## SrPdZnGa2 in I-4m2
PET-OMat-S (machine-learned potential) results
volume: 20.9 Å³ per atom

## SnAgAuInBi in P3m1
GGA-PBEsol results
volume: 27.7 Å³ per atom

## La2Sc2BiSb in I4mm
r2SCAN+D3(BJ) results
volume: 28.9 Å³ per atom

## CdBe3Te4 in I-42m
GGA-PBEsol results
volume: 24.7 Å³ per atom

## CaMgNi3O8 in Cm
HSE results
volume: 10.3 Å³ per atom

## LiAlSi2O6 in C222
SevenNet-0 (machine-learned potential) results
volume: 13.4 Å³ per atom
lab value: LiAlSi2O6 (C2/c): volume 9.72 Å³/atom (diffraction)

## MgAg2Cu in I4/mmm
PET-MAD-S 1.6 (machine-learned potential) results
volume: 16.0 Å³ per atom

## Mg3Sc4 in Fmmm
PET-MAD-S 1.6 (machine-learned potential) results
volume: 24.1 Å³ per atom

## NbAl2Co in Fmmm
GGA-PBEsol results
volume: 14.3 Å³ per atom

## Y3AgZn2 in P4/mmm
r2SCAN+D3(BJ)-ATM results
volume: 22.7 Å³ per atom

## Mg4In5Ga in P4/mmm
r²SCAN results
volume: 22.5 Å³ per atom

## Ti3CuPt2 in P4/mmm
PET-OMAD-S (machine-learned potential) results
volume: 14.6 Å³ per atom

## Ge2SnF8 in C2/m
rVV10 results
volume: 15.4 Å³ per atom

## Ni3Si2Ge2 in Cm
GGA-PBEsol results
volume: 13.5 Å³ per atom

## YZr5Zn6 in Immm
GGA-PBEsol results
volume: 18.4 Å³ per atom

## Rh2Al2Si in P-3m1
GGA-PBEsol results
volume: 14.7 Å³ per atom

## Rb2ScAlF4Cl4 in I4/mmm
SCAN+rVV10 results
volume: 20.7 Å³ per atom

## ZrSn4S10 in C2/m
r2SCAN+D3(BJ)-ATM results
volume: 23.3 Å³ per atom

## CsAu2P in Cmcm
PET-MAD-S 1.6 (machine-learned potential) results
volume: 31.1 Å³ per atom

## AuAl in P4/nmm
r²SCAN results
volume: 16.8 Å³ per atom

## CrMnRh6 in P4/mmm
GGA-PBEsol results
volume: 13.1 Å³ per atom

## V3FeMn2Ge2N2 in Fmm2
GGA-PBEsol results
remark: doubtful
volume: 11.1 Å³ per atom

## Mg5Hf3 in P4/mmm
r²SCAN results
volume: 22.1 Å³ per atom

## Ba2Mg2PbGe in Imma
HSE results
volume: 31.7 Å³ per atom

## ZrNbMo2Cr4C4 in I4mm
GGA-PBEsol results
volume: 11.3 Å³ per atom

## Pt4Al5In in Cm
HSE results
volume: 16.6 Å³ per atom

## Ti5O in C2/c
MACE-MPA-0 (machine-learned potential) results
volume: 14.8 Å³ per atom

## W3Se4STe in Cm
PET-OMat-S+D3(BJ) (machine-learned potential) results
volume: 20.4 Å³ per atom

## SmTiGe in I4/mmm
GGA-PBEsol results
volume: 21.4 Å³ per atom
lab value: volume 21.49 Å³/atom (diffraction)

## Tl2MnSnCl6 in R-3
MACE-MPA-0 (machine-learned potential) results
remark: not the ground state
volume: 29.3 Å³ per atom

## SrCa3Pd4 in P4/mmm
r²SCAN results
volume: 22.6 Å³ per atom

## La2Sb in Pnma
r²SCAN results
volume: 32.4 Å³ per atom
lab value: La2Sb (I4/mmm): volume 32.32 Å³/atom (diffraction)